a (010)-oriented orthorhombic TiIrSi2 surface (Pmc21, no. 26) (14.0 Å film) was studied in DFT-PBE, where its surface energy γ equals 1.52 J m-2.
Within DFT (LDA), a two-dimensional (2D) nanosheet of rhombohedral bismuth telluride (R-3m, no. 166) (1 layer) is found to have an E_vac − E_CBM of 4.50 eV. Experiment gives Bi2Te3 (R-3m) an electron affinity of 5.2 eV.
Within DFT-PBE, trigonal TaSi2C2Sn (P3m1, no. 156) is found to have a lattice parameter a of 3.100 Å, a unit-cell parameter c of 10.44 Å, a density ρ of 7.262 g/cc, a nearest-neighbor distance averaged over all atoms of 2.073 Å and a separation of the closest pair of atoms of 1.875 Å.
Within DFT (LDA), a (110)-oriented Heusler MnCo2Si surface (3.9 Å film) is found to have a DOS near EF (about ±0.2 eV) of 0.960 states/eV per atom and a max. atomic spin moment ms of 2.936 Bohr magnetons.
Within r2SCAN+rVV10, KLiTaNbO6 (R3) (remark: doubtful: it includes the strain energy of another functional's geometry) is found to have a ΔE_mix vs. R3 KLiTa2O6 and R3 KLiNb2O6 of 2.980 meV atom⁻¹.
Within DFT-r2SCAN, monoclinic Ta2W4CN5 (Cm, no. 8) is found to have a DOS near EF (about ±0.4 eV) of 0.391 states/eV per atom.
Within DFT-r2SCAN, the (100) surface of YFe2Si2 (I4/mmm) (9.8 Å film) (remark: doubtful: it includes the strain energy of another functional's geometry) is found to have a surface energy γ of 2.56 J m-2.
Within DFT-PBEsol, a (10-10)-oriented hexagonal magnesium sulfide surface (P63mc, no. 186) (3.5 Å film) is found to have an E_vac − E_CBM of 3.65 eV.
A neutral Se interstitial in Ge2SSe3 (C2) (48-atom cell) was studied in DFT-HSE06, where its calculated width of the largest electronic gap close to EF equals 2.624 eV and its calculated highest occupied to lowest unoccupied eigenvalue gap equals 2.624 eV.
Nb4W2TaMo3 (Amm2) was studied in DFT-r2SCAN, where its volume equals 16.8 Å^3/atom.
Within LDA (VWN), a sheet of Ti2Te2P (R-3m) (3 layers) is found to have a calculated electronic band gap of 0.00 eV. Experimentally, bulk Ti2Te2P (rhombohedral tetradymite type, R-3m) has a band gap of 0 eV (metallic, no gap).
Within optB86b-vdW, a (100)-oriented orthorhombic TiTa surface (Cmmm, no. 65) (9.7 Å film) (remark: doubtful: it includes the strain energy of another functional's geometry) is found to have a surface energy γ of 2.29 J m-2.
monoclinic Mg2WMoO8 (C2, no. 5) was studied in RPBE (remark: doubtful: it includes the strain energy of another functional's geometry), where its formation energy per atom equals -2.19 eV atom⁻¹.
Ga substituting for Zn (site 1 of 3) in 6H-ZnS (P63mc) (16.7% Ga) was studied in DFT-PBEsol, where its lattice parameter a equals 3.807 Å, its unit-cell parameter c equals 19.09 Å, its avg. dopant–NN distance (4 neighbors) equals 2.461 Å and its relative change in volume per atom equals 3.792 %.
a (010)-oriented monoclinic nickel trialuminide surface (C2/m, no. 12) (5.6 Å film) was studied in DFT-r2SCAN (remark: doubtful: it includes the strain energy of another functional's geometry), where its surface energy γ equals 1.34 J m-2.
A Se atom occupying a P lattice site (SeP) in rhombohedral CdSnPSb (R3m, no. 160) (1 in 7) was studied in DFT-PBEsol (remark: doubtful), where its ΔE_sub equals -0.88 eV.
Within r2SCAN+rVV10, Bi substituting for Te in Ga2TeSe (P-6m2) (1 in 8) (remark: doubtful: the moment doesn't fit the electron count, so bands are partly filled on this k-mesh) is found to have a net magnetic moment of the simulation cell (spin only) of 0.556 Bohr magnetons and a max. atomic spin moment ms of 0.214 Bohr magnetons.
Within HSE06@PBE, the (010) surface of GeSi2N4 (P21/m) (5.9 Å film) is found to have an E_vac − E_CBM of 4.20 eV.
molysite (ferric chloride) (R-3, no. 148) was studied in r2SCAN+rVV10 (remark: not the ground state), where its max. atomic spin moment ms equals 3.992 Bohr magnetons. When it is measured, the ordered moment is 4.3 μB (for Fe, at 4.2 K, by neutron diffraction).
Within DFT-PBEsol, a (10-10)-oriented trigonal HfTa2C3 surface (P-3m1, no. 164) (8.3 Å film) is found to have a WF of 4.53 eV.
rhombohedral aluminum sulfide (R-3c, no. 167) was studied in B3LYP, where its calculated width of the largest electronic gap close to EF equals 3.866 eV and its calculated highest occupied to lowest unoccupied eigenvalue gap equals 3.866 eV. When Al2S3 (P61) is measured, the band gap is 4.1 eV.
Within DFT-PBEsol, the (010) surface of NbWMoC3 (Amm2) (5.9 Å film) (remark: doubtful: it includes the strain energy of another functional's geometry) is found to have a surface energy γ of 3.41 J m-2.
Within DFT-HSE06, Cd2STe (P3m1) is found to have a calculated electronic band gap of 0.90 eV.
Within DFT-PBEsol, a (11-20)-oriented trigonal In2AlPSb2 surface (P3m1, no. 156) (8.7 Å film) is found to have an E_vac − E_CBM of 4.03 eV.
Within LAK, a sheet of Mo4SeS5Te2 (remark: doubtful: it includes the strain energy of another functional's geometry) is found to have an E_mix (reference: Mo2S3Te and Mo2Se3Te sheets of the same type) of 2.319 meV atom⁻¹.
Within AM05, a neutral In monovacancy (VIn) (site 2 of 2) in bixbyite indium oxide (Ia-3, no. 206) (40-atom cell) is found to have a net magnetic moment of the simulation cell (spin only) of 3 Bohr magnetons and a max. atomic spin moment ms of 0.330 Bohr magnetons.
Within DFT (LDA), a (010)-oriented orthorhombic yttrium oxide surface (Pbcn, no. 60) (5.8 Å film) is found to have an ionization potential (IP) of 5.51 eV.
Within DFT-PBE, a (110)-oriented orthorhombic Ti2ZnSn surface (Pmmm, no. 47) (11.8 Å film) is found to have a DOS near EF (about ±0.2 eV) of 1.063 states/eV per atom.
A neutral Mg monovacancy (VMg) (site 2 of 2) in rhombohedral MgZn2O3 (R3, no. 146) (24-atom cell) was studied in DFT-r2SCAN, where its average outward breathing displacement of the defect's nearest neighbours equals 0.241 Å and its max. displacement of host atoms equals 0.287 Å.
A (100)-oriented surface of low cristobalite (silica) (7.6 Å film) was studied in rigid-ion Morse (force field), where its surface energy γ equals 1.63 J m-2. Experiment gives SiO2 (amorphous) a mean surface energy of 0.26 J/m² (296 K, total surface energy, anhydrous, heat of solution).
Within DFT-PBE, a (11-20)-oriented P2-sodium cobalt oxide surface (P63/mmc, no. 194) (5.9 Å film) is found to have a WF of 3.11 eV.
Within DFT-PBEsol, a (11-20)-oriented rhombohedral AlInO3 surface (R3c, no. 161) (10.3 Å film) is found to have an E_vac − E_CBM of 4.82 eV.